DFT results

Calculations on AgLiO in P63/mmc with LDA (remark: doubtful) yield a density of states within about 0.2 eV of the Fermi level of 0.143 states/eV per atom.
Calculations on VTa2NbC4 in Pmm2 with r²SCAN (remark: doubtful: the average over energy may be far from the value at the Fermi level itself, and can even change the other way) yield a density of states within about 0.2 eV of the Fermi level of 0.402 states/eV per atom.
Calculations on cubic VZn3 in No. 221 with GGA-PBEsol yield a density of states within about 0.2 eV of the Fermi level of 0.471 states/eV per atom and a mean Fermi velocity of 3.742 10⁵ m/s.
With GGA-PBEsol, we obtain for orthorhombic HfCr3N4 in No. 65 (in the HfTi3N4 lattice) a density of states within about 0.2 eV of the Fermi level of 0.431 states/eV per atom, a spin polarisation near the Fermi level of 35.85 % and a largest spin moment on one atom of 2.682 μB.
Calculations on FeB-type HfSi in Pnma with GGA-PBEsol yield a density of states within about 0.2 eV of the Fermi level of 0.232 states/eV per atom.
Calculations on MnP-type NiSi (+1.6% (001) biaxial strain, out-of-plane dimension fixed) with LDA (remark: doubtful: the k-mesh, or the interpolation on it, may be too coarse) yield a density of states within about 0.2 eV of the Fermi level of 0.259 states/eV per atom.
Calculations on orthorhombic ordered SnCdSe1.5Te0.5 in No. 47 (biaxially strained by +2.25% in the (001) plane) with TPSS yield a density of states within about 0.2 eV of the Fermi level of 0.183 states/eV per atom.
With GGA-PBEsol, we obtain for orthorhombic ScNbSi2 in No. 38 a density of states within about 0.2 eV of the Fermi level of 0.708 states/eV per atom and a mean Fermi velocity of 3.255 10⁵ m/s.
Calculations on tetragonal Mo3Co in No. 123 with GGA-PBE yield a density of states within about 0.2 eV of the Fermi level of 1.117 states/eV per atom, a mean Fermi velocity of 3.492 10⁵ m/s, a spin polarisation near the Fermi level of -9.98 % and a largest spin moment on one atom of 1.512 μB.
With LAK, we obtain for trigonal Ru2Ir in No. 164 a density of states within about 0.2 eV of the Fermi level of 0.920 states/eV per atom and a mean Fermi velocity of 6.113 10⁵ m/s.
Calculations on delta-TiH2 in No. 225 with WC yield a density of states within about 0.2 eV of the Fermi level of 0.582 states/eV per atom and a mean Fermi velocity of 1.906 10⁵ m/s.
Calculations on cubic Ru2CoSn in No. 225 with r²SCAN yield a density of states within about 0.2 eV of the Fermi level of 0.754 states/eV per atom, a mean Fermi velocity of 3.666 10⁵ m/s, a spin polarisation near the Fermi level of -59.33 % and a largest spin moment on one atom of 2.421 μB.
With vdW-DF, we obtain for BiMn2SbO6 in Cm a density of states within about 0.2 eV of the Fermi level of 0.141 states/eV per atom, a spin polarisation near the Fermi level of 100 % and a largest spin moment on one atom of 3.763 μB.
With LAK, we obtain for rhombohedral CoNiCu2 in No. 166 a density of states within about 0.2 eV of the Fermi level of 0.544 states/eV per atom, a mean Fermi velocity of 4.221 10⁵ m/s, a spin polarisation near the Fermi level of -50.98 % and a largest spin moment on one atom of 1.953 μB.
With GFN1-xTB (tight binding), we obtain for orthorhombic SiC in No. 25 (biaxially strained by +2.4% in the (010) plane) a density of states within about 0.2 eV of the Fermi level of 0.202 states/eV per atom, an energy relative to the unstrained cell of 12.38 meV/atom and a mean in-plane stress, positive in tension of 6.903 GPa.
With GGA-PBEsol, we obtain for orthorhombic TaWN2 in No. 25 (biaxially strained by +0.5% in the (010) plane) a density of states within about 0.2 eV of the Fermi level of 0.389 states/eV per atom, a mean Fermi velocity of 5.130 10⁵ m/s, an energy relative to the unstrained cell of 1.300 meV/atom and a mean in-plane stress, positive in tension of 4.155 GPa.
Calculations on TaCuRhCo in Pmmm (at 7.5 GPa) with WC yield a density of states within about 0.2 eV of the Fermi level of 0.180 states/eV per atom and a mean Fermi velocity of 4.568 10⁵ m/s.
With LDA, we obtain for Si3C in P-3m1 a density of states within about 0.2 eV of the Fermi level of 0.276 states/eV per atom.
Calculations on PtPdNi2 in Cm (spins alternating (100) planes) with LAK yield a density of states within about 0.2 eV of the Fermi level of 1.038 states/eV per atom, a mean Fermi velocity of 2.510 10⁵ m/s, a spin polarisation near the Fermi level of -30.43 % and a largest spin moment on one atom of 0.971 μB.
Calculations on Ta4B3 in R3m with r²SCAN yield a density of states within about 0.2 eV of the Fermi level of 0.490 states/eV per atom.
With GFN1-xTB (tight binding), we obtain for tetragonal Ge2Si in No. 139 (remark: doubtful: it relaxed to a cell whose proportions differ from the given one's by over 8%) a density of states within about 0.2 eV of the Fermi level of 0.439 states/eV per atom, a mean Fermi velocity of 9.155 10⁵ m/s and an energy relative to the Pmn21 structure of 503.8 meV/atom.
With PW91, we obtain for rhombohedral Mo2N in No. 166 (biaxially strained by -1.5% in the (0001) plane) a density of states within about 0.2 eV of the Fermi level of 0.565 states/eV per atom and a mean Fermi velocity of 4.029 10⁵ m/s.
With GGA-PBEsol, we obtain for Sc3Ta3Bi2 in Amm2 (at 2 GPa) a density of states within about 0.2 eV of the Fermi level of 0.983 states/eV per atom.
Calculations on tetragonal InNaO in No. 123 (biaxially strained by -0.5% in the (001) plane) with GGA-PBEsol yield a density of states within about 0.2 eV of the Fermi level of 0.220 states/eV per atom, an energy relative to the unstrained cell of 0.398 meV/atom and a mean in-plane stress, positive in tension of -0.513 GPa.
With r²SCAN, we obtain for rhombohedral NiPt in No. 166 a density of states within about 0.2 eV of the Fermi level of 0.648 states/eV per atom, a mean Fermi velocity of 5.435 10⁵ m/s, a spin polarisation near the Fermi level of -47.66 % and a largest spin moment on one atom of 0.943 μB. In experiments on Ni0.5Pt0.5 (alloy, Fm-3m), the ordered moment is 0.28 μB (for Ni, magnetic diffuse neutron scattering).
With r²SCAN, we obtain for WC in P63mc (on the lattice of WN) (remark: doubtful) a density of states within about 0.2 eV of the Fermi level of 0.206 states/eV per atom and a mean Fermi velocity of 3.969 10⁵ m/s.
Calculations on trigonal ordered W0.5Mo0.5N in No. 156 (biaxially strained by -4.5% in the (0001) plane) with GGA-PBEsol yield a density of states within about 0.2 eV of the Fermi level of 0.378 states/eV per atom.
With vdW-DF-C09, we obtain for Ag2InN2I in I-4m2 (+1.5% biaxial strain in the (001) plane) a density of states within about 0.2 eV of the Fermi level of 0.364 states/eV per atom, an energy relative to the unstrained cell of 5.552 meV/atom and a mean in-plane stress, positive in tension of 3.197 GPa.
With LDA, we obtain for monoclinic PdNiSn2 in No. 11 a density of states within about 0.2 eV of the Fermi level of 0.314 states/eV per atom.
Calculations on rock-salt LuS with revPBE yield a density of states within about 0.2 eV of the Fermi level of 0.410 states/eV per atom and a mean Fermi velocity of 9.521 10⁵ m/s.
Calculations on rhombohedral CaLu2ZrCu4 in No. 166 with GGA-PBE yield a density of states within about 0.2 eV of the Fermi level of 0.767 states/eV per atom.
With r²SCAN, we obtain for cubic Fe in No. 225 (remark: doubtful) a density of states within about 0.2 eV of the Fermi level of 1.559 states/eV per atom, a mean Fermi velocity of 3.844 10⁵ m/s, a shear modulus (Hill average) of 191.7 GPa, a Young's modulus (Hill average) of 479.2 GPa, an elastic constant C11 of 463.5 GPa and an elastic constant C12 of 247.3 GPa. When Fe (Im-3m) is measured, the Young's modulus is 210 GPa (99% Fe). When Fe (α, Im-3m) is measured, the shear modulus is 82 GPa (293 K).